Computed values

Ti2Ni3 (No. 63), [100] axis strained uniaxially by +3% by SG4 -> volume 12.6 Å³ per atom
Ru3RhNiAl5 (No. 99) by HSE06 -> volume 12.9 Å³ per atom
VMnPd6 (No. 123) by OFR2 -> volume 14.3 Å³ per atom
YNbS4 (I41/a) by r2SCAN -> volume 22.9 Å³ per atom
wurtzite-stannite Cu2ZnGeSe4, -0.8% (100) biaxial strain by PBEsol -> volume 21.3 Å³ per atom [experiment: unstrained Cu2ZnGeSe4 (I-42m): volume = 21.73 Å³/atom (diffraction)]
Zr6AlGaN2 (Amm2) by r2SCAN -> volume 17.3 Å³ per atom
Ba2La2Cu2Se3S3 (No. 6) by PBEsol -> volume 26.8 Å³ per atom
B3 BeS, +1% (001) biaxial strain by r2SCAN -> volume 14.6 Å³ per atom
PdAgZnGa (F-43m) by PBEsol -> volume 14.7 Å³ per atom
L12 Pd3Sn (No. 221) by PBEsol -> volume 15.7 Å³ per atom [experiment: volume = 15.61 Å³/atom (diffraction)]
Zr3NbN (No. 221) by PBEsol (remark: doubtful: two programs disagree under PBEsol) -> volume 17.7 Å³ per atom
Mg3In2Pb3 (No. 71) by SG4 -> volume 25.3 Å³ per atom